Calculated properties

compound, symmetry, case, functional, remark, result, observed
wurtzite cadmium telluride, P63mc, "Cd-site Al, with 12.5% aluminum", PBEsol, -, "cell parameter a 4.620 angstrom; cell parameter along the c axis 7.412 angstrom; doped-site bond distance d_avg, averaged over the 4 nearest neighbours 2.713 angstrom; relative change in volume per atom -0.086 %", -
ilmenite-type zinc metatitanate, R-3, -, PBEsol, -, cell parameter a 5.068 angstrom; cell parameter along the c axis 13.84 angstrom; D_calc 5.218 g/cc; average nearest-neighbor distance ⟨dNN⟩ 1.902 angstrom; average nearest-neighbor distance around Zn (CN = 6) 2.120 angstrom, "a = 5.08, c = 13.933 Å (ilmenite), density = 5.12 g/cm³ (298 K)"
YSc3O6, R3, "Sc-site Ti (site 1 of 3), 1-in-12 replacement", PBEsol, -, "cell parameter a 5.458 angstrom; cell parameter along the c axis 14.45 angstrom; doped-site bond distance d_avg, averaged over the 6 nearest neighbours 2.055 angstrom; relative change in volume per atom -0.802 %", -
MgSiO3 (magnesium metasilicate), P-1, "Mg-site Al, 1-in-6 replacement", PBE, -, "cell parameter a 2.975 angstrom; unit-cell edge length b 5.557 angstrom; cell parameter along the c axis 6.480 angstrom; doped-site bond distance d_avg, averaged over the 6 nearest neighbours 1.980 angstrom; relative change in volume per atom -0.802 %", -
SiGe3S8, C2, -, PBE, -, "cell parameter a 8.470 angstrom; unit-cell edge length b 8.392 angstrom; cell parameter along the c axis 8.338 angstrom; D_calc 2.815 g/cc; average nearest-neighbor distance ⟨dNN⟩ 2.201 angstrom; ∠(a, c) of the conventional cell 90.10 °", -
ZrSn3S8, P2/m, -, PBE+D3(BJ), -, "cell parameter a 8.500 angstrom; unit-cell edge length b 3.652 angstrom; cell parameter along the c axis 8.687 angstrom; D_calc 4.354 g/cc; average nearest-neighbor distance ⟨dNN⟩ 2.565 angstrom; ∠(a, c) of the conventional cell 95.49 °", -
Sn2SeS3, R-3m, "S-site As, 1-in-12 replacement", PBE, -, "cell parameter a 7.612 angstrom; cell parameter along the c axis 18.37 angstrom; doped-site bond distance d_avg, averaged over the 3 nearest neighbours 2.745 angstrom; relative change in volume per atom 0.765 %", -
TaWN2, Pmm2, "N-site As (next to 6 Ta), 1-in-12 replacement", r2SCAN, -, "cell parameter a 2.934 angstrom; unit-cell edge length b 8.888 angstrom; cell parameter along the c axis 5.069 angstrom; doped-site bond distance d_avg, averaged over the 6 nearest neighbours 2.405 angstrom; relative change in volume per atom 5.255 %", -
HfZrN2, P4/mmm, "F substituting for N (next to 2 Hf and 4 Zr), 1 in 16", PBEsol, -, "cell parameter a 3.208 angstrom; cell parameter along the c axis 4.547 angstrom; doped-site bond distance d_avg, averaged over the 6 nearest neighbours 2.447 angstrom; relative change in volume per atom 1.199 %", -
MnB2 (manganese diboride), P6/mmm, -, PBE, not the ground state, cell parameter a 2.987 angstrom; cell parameter along the c axis 2.942 angstrom; D_calc 5.593 g/cc; average nearest-neighbor distance ⟨dNN⟩ 1.905 angstrom; shortest nearest-neighbor distance 1.724 angstrom, "a = 3.006, c = 3.037 Å (powder X-ray diffraction), density = 5.3 g/cm³"
monoclinic ZrO2, P21/c, -, PBE, -, cell parameter a 5.192 angstrom; unit-cell edge length b 5.245 angstrom; cell parameter along the c axis 5.379 angstrom, "a = 5.147, b = 5.204, c = 5.313 Å (X-ray powder diffraction, on the paper's own axes)"
Cd2SSe, P3m1, -, PBEsol, -, cell parameter a 4.215 angstrom; cell parameter along the c axis 6.884 angstrom; D_calc 5.265 g/cc; average nearest-neighbor distance ⟨dNN⟩ 2.555 angstrom; shortest nearest-neighbor distance 2.527 angstrom, -
ZrSnS2Se2, -, 2D sheet, PBEsol, -, cell parameter a 3.687 angstrom; unit-cell edge length b 6.544 angstrom; average nearest-neighbor distance ⟨dNN⟩ 2.606 angstrom; z_max − z_min of the atomic positions 3.231 angstrom; average nearest-neighbor distance around Se (CN = 3) 2.693 angstrom, -
Ti2NbVO8, P1, -, LDA, -, cell parameter a 3.756 angstrom; unit-cell edge length b 6.397 angstrom; cell parameter along the c axis 6.461 angstrom, -
cubic SrHfO3, Pm-3m, -, PBEsol, -, cell parameter a 4.096 angstrom; D_calc 7.590 g/cc; average nearest-neighbor distance ⟨dNN⟩ 2.218 angstrom; average nearest-neighbor distance around Hf (CN = 6) 2.048 angstrom, "a = 4.08 Å (perovskite, cubic perovskite cell); SrHfO3 (perovskite): density = 7.74 g/cm³ (from unit-cell volume)"
MnTe, P63/mmc, "Ni substituting for Mn, 1 in 18", PBEsol, -, "cell parameter a 3.999 angstrom; cell parameter along the c axis 6.152 angstrom; doped-site bond distance d_avg, averaged over the 8 nearest neighbours 2.769 angstrom; relative change in volume per atom -1.631 %", -
Nb5MoN6, P-6m2, "Nb-site Bi (site 3 of 3), with 5% bismuth", LDA, -, "cell parameter a 2.951 angstrom; cell parameter along the c axis 16.51 angstrom; doped-site bond distance d_avg, averaged over the 6 nearest neighbours 2.379 angstrom; relative change in volume per atom 1.897 %", -
InAlS3, R3c, "Sb substituting for S, 1 in 18", PBE, -, "cell parameter a 6.435 angstrom; cell parameter along the c axis 17.60 angstrom; doped-site bond distance d_avg, averaged over the 4 nearest neighbours 2.841 angstrom; relative change in volume per atom 4.349 %", -
FeGa, Pm-3m, -, r2SCAN, -, cell parameter a 2.936 angstrom, -
In3AlSb3As, Pmmm, -, PBE, -, cell parameter a 4.053 angstrom; unit-cell edge length b 5.886 angstrom; cell parameter along the c axis 8.893 angstrom, -
InGa3O6, Cm, -, PBE, -, "cell parameter a 12.80 angstrom; unit-cell edge length b 3.177 angstrom; cell parameter along the c axis 6.010 angstrom; ∠(a, c) of the conventional cell 102.9 °", -
GdN (gadolinium nitride), Fm-3m, -, PBEsol, -, cell parameter a 4.924 angstrom; D_calc 9.525 g/cc; average nearest-neighbor distance ⟨dNN⟩ 2.462 angstrom; shortest nearest-neighbor distance 2.462 angstrom, "a = 4.99 Å (NaCl type), density = 9.1 g/cm³ (NaCl type)"
PtSSe, C2/m, -, PBE+D3(BJ), -, cell parameter a 11.54 angstrom; unit-cell edge length b 3.667 angstrom; cell parameter along the c axis 6.344 angstrom, -
Mg2SnO4 (magnesium orthostannate), Pbam, -, PBE, -, cell parameter a 5.214 angstrom; unit-cell edge length b 9.939 angstrom; cell parameter along the c axis 3.109 angstrom; D_calc 4.768 g/cc; average nearest-neighbor distance ⟨dNN⟩ 2.052 angstrom; average nearest-neighbor distance around Mg (CN = 6) 2.167 angstrom, Mg2SnO4 (Fd-3m): density = 4.74 g/cm³
pyrite-type palladium diselenide, -, "Se-site Br, 1-in-16 replacement", rVV10, -, "cell parameter a 6.344 angstrom; doped-site bond distance d_avg, averaged over the 4 nearest neighbours 2.812 angstrom; relative change in volume per atom 0.383 %", -
InGa2N3, P3m1, "Ga-site Mn (site 3 of 4), 1-in-12 replacement", PBEsol, -, "cell parameter a 3.306 angstrom; cell parameter along the c axis 16.12 angstrom; doped-site bond distance d_avg, averaged over the 4 nearest neighbours 1.985 angstrom; relative change in volume per atom 0.164 %", -
SrAg5, P6/mmm, "Sr-site K, with 16.7% potassium", PBE, -, "cell parameter a 5.738 angstrom; cell parameter along the c axis 4.702 angstrom; doped-site bond distance d_avg, averaged over the 18 nearest neighbours 3.591 angstrom; relative change in volume per atom 0.091 %", -
Li2InAlSe4, I-4, "Si substituting for Al, 1 in 4", PBEsol, -, "cell parameter a 5.912 angstrom; cell parameter along the c axis 11.27 angstrom; doped-site bond distance d_avg, averaged over the 4 nearest neighbours 2.398 angstrom; relative change in volume per atom 0.582 %", -
BeCdSSe, R3m, -, PBEsol, -, cell parameter a 3.858 angstrom; cell parameter along the c axis 19.25 angstrom; D_calc 4.668 g/cc; average nearest-neighbor distance ⟨dNN⟩ 2.228 angstrom; shortest nearest-neighbor distance 2.052 angstrom, -
In3Al3P5As, P3m1, "In-site Sn (site 3 of 3), 1-in-12 replacement", PBEsol, -, "cell parameter a 4.020 angstrom; cell parameter along the c axis 19.97 angstrom; doped-site bond distance d_avg, averaged over the 4 nearest neighbours 2.581 angstrom; relative change in volume per atom 0.253 %", -
TiCu6Ni, Pmm2, -, r2SCAN, -, cell parameter a 4.191 angstrom; unit-cell edge length b 5.205 angstrom; cell parameter along the c axis 4.378 angstrom; D_calc 8.482 g/cc; average nearest-neighbor distance ⟨dNN⟩ 2.499 angstrom; average nearest-neighbor distance around Ni (CN = 12) 2.546 angstrom, -
SnSi5, P-3m1, "Si-site In (site 4 of 5), 1-in-30 replacement", PBEsol, -, "cell parameter a 3.943 angstrom; cell parameter along the c axis 19.92 angstrom; doped-site bond distance d_avg, averaged over the 4 nearest neighbours 2.640 angstrom; relative change in volume per atom 1.060 %", -